Calculated properties

We ran GGA-PBE on a sheet of WVSSe3 (remark: doubtful) and found that its work function is 5.22 eV. We ran GGA-PBE on K2CuBiBr6 (space group #225) (at 4 GPa) and found that its frequency of the lowest Γ-point optical mode (negative values denote imaginary frequencies) is -52.18 1/cm. We ran GGA-PBEsol on CSi11 (space group Cm) and found that its density is 2.451 g/cm^3, its mean NN distance is 2.201 Å, its a is 13.81 Å, its cell parameter along the b axis is 3.691 Å, its lattice constant c is 8.883 Å and its conventional-cell β is 106.2 deg. We ran GGA-PBE on Ba3SiSe (space group P3m1) and found that its formation energy is -0.79 eV atom⁻¹. When VIr2NbO8 (space group #6) is calculated with GGA-PBEsol, the formation energy is -1.72 eV atom⁻¹. We ran PET-OMat-S (machine-learned potential) on HfPd6Ge3Si3 (space group #187) and found that its frequency of the lowest Γ-point optical mode (negative values denote imaginary frequencies) is -108.6 1/cm. We ran revPBE on Co3PdCu2 (space group #156) and found that its atomic volume is 12.4 Å3/atom. When ordered CdS0.5Te0.5 (space group #160) is calculated with PET-OMat-S (machine-learned potential), the C44 is 8.84 GPa, the Hill-averaged Poisson ratio is 0.365, the longitudinal sound speed in the polycrystalline material is 3.354 km/s, the polycrystalline transverse sound velocity is 1.545 km/s and the Debye temperature from elastic wave velocities is 164.9 K. When manganese titanate (space group #161) ((0001) in-plane biaxial strain of -1.5%) is calculated with GGA-PBE (remark: doubtful), the hole effective mass (harmonic mean over directions) is 4.046 m₀. We ran GGA-PBEsol on WC-type molybdenum phosphide and found that its a is 3.207 Å, its lattice constant c is 3.173 Å, its density is 7.458 g/cm^3 and its mean NN distance is 2.438 Å. In experiments on it, a = 3.23, c = 3.2 Å (WC type) and the density is 7.34 g/cm³ (hexagonal, 298 K). When monoclinic LaTaO4 (space group P21/c) (+0.75% uniaxial strain along [100]) is calculated with GGA-PBEsol, the ΔE vs. the undeformed cell is 0.270 meV atom⁻¹ and the σ_uniaxial (tensile > 0) is 1.115 GPa. When LaBiFe2O6 (space group #146) is calculated with GGA-PBE, the atomic volume is 12.6 Å3/atom. When MnFe4Ni5 (space group #10) is calculated with MACE-MPA-0 (machine-learned potential), the arithmetic mean of the Voigt and Reuss shear moduli is 86.43 GPa and the Hill-averaged Young's modulus is 221.3 GPa. We ran r²SCAN on lithium hydride (space group #225) (uniaxial strain ∥ [110]: -1.5%) and found that its frequency of the lowest Γ-point optical mode (negative values denote imaginary frequencies) is 580.3 1/cm. We ran PBE+D3(BJ) on a two-dimensional (2D) nanosheet of SnSSe (biaxial strain ε_∥ = +1.2%) and found that its ΔE vs. the undeformed cell is 2.529 meV atom⁻¹ and its mean normal membrane stress (tension positive) is 0.953 N/m. When YInAlN3 (space group #107) (at 10 GPa) is calculated with PBE0@PBE, the computed lowest direct bandgap is 2.849 eV. When Co2Ni5 (space group #71) (uniaxial strain ∥ [100]: -1%) is calculated with GGA-PBEsol, the net magnetic moment μ is 0.91 μ_B/atom. We ran GGA-PBEsol on FeCo2Pt (space group #25) (+2.4% uniaxial deformation along [010], cell otherwise fixed) and found that its computed band-gap energy is 0.00 eV. When RuCo (space group #166) is calculated with GGA-PBE, the net magnetic moment μ is 0.48 μ_B/atom. When lithium hexafluoroarsenate (space group #148) ([11-20]–[1-100] shear strain: +2.25%) is calculated with HSE, the computed band-gap energy is 7.55 eV. When CuSnO2 (space group #99) (-3.6% biaxial strain parallel to (001), zero out-of-plane strain) is calculated with PBE+D3(BJ), the density of states within about 0.2 eV of the Fermi energy is 0.274 states/eV per atom, the ΔE vs. the undeformed cell is 31.99 meV atom⁻¹ and the average in-plane stress (tensile positive) is -9.886 GPa. When NiCu3 (space group Pmmm) (-1.2% biaxial strain in the (001) plane) is calculated with GGA-PBE, the atomic volume is 11.5 Å3/atom. When chromium(II) iodide (space group #4) is calculated with PBE+D3(BJ), the a is 3.868 Å, the cell parameter along the b axis is 13.31 Å, the lattice constant c is 4.124 Å, the density is 5.388 g/cm^3, the mean NN distance is 2.726 Å and the conventional-cell β is 117.4 deg. Experiment gives CrI2 (phase not stated) a density of 5.2 g/cm³. We ran GGA-PBEsol on Au2In (space group #194) and found that its density is 15.10 g/cm^3, its mean NN distance is 2.783 Å, its a is 4.766 Å, its lattice constant c is 5.690 Å and its average distance from the Au site to its first coordination shell is 3.016 Å. We ran GFN1-xTB (tight binding) on a two-dimensional (2D) nanosheet of tungsten disulfide (biaxial strain ε_∥ = -0.8%) (remark: without LO-TO splitting) and found that its maximum zone-center phonon frequency (no LO-TO splitting) is 455 1/cm. We ran PET-MAD-S 1.6 (machine-learned potential) on TiNb (space group #221) and found that its atomic volume is 17.5 Å3/atom. When Ni3Pd (space group #225) (at 2 GPa) is calculated with GGA-PBEsol, the net magnetic moment μ is 0.54 μ_B/atom. As measured, Ni0.75Pd0.25 (alloy, Fm-3m) at ambient pressure has a saturation moment per atom of 0.59 μB. When BN (space group F-43m) (at 3 GPa) is calculated with r2SCAN+D3(BJ) (remark: without LO-TO splitting), the maximum zone-center phonon frequency (no LO-TO splitting) is 1062 1/cm. When BN (zinc blende (cubic), F-43m) at ambient pressure is measured, the highest zone-centre phonon is 1056 cm⁻¹ (Raman scattering). We ran GGA-PBEsol on WReO6 (space group #123) (uniaxial strain ∥ [001]: +2%) and found that its a is 5.350 Å, its lattice constant c is 3.861 Å, its density is 7.004 g/cm^3, its mean NN distance is 1.893 Å, its min. O–1NN distance is 1.876 Å and its longest center-to-vertex distance in the O coordination polyhedron is 1.930 Å. We ran r²SCAN on Mg2Zn5O7 (space group R3m) (at 16 GPa) and found that its computed lowest direct bandgap is 1.612 eV. We ran SevenNet-0 (machine-learned potential) on CSi2O6 (space group #21) and found that its formation energy is -2.14 eV atom⁻¹. When SrCr2Ga2O7 (space group #15) is calculated with PBE+U, the maximum local spin moment is 2.920 Bohr magnetons.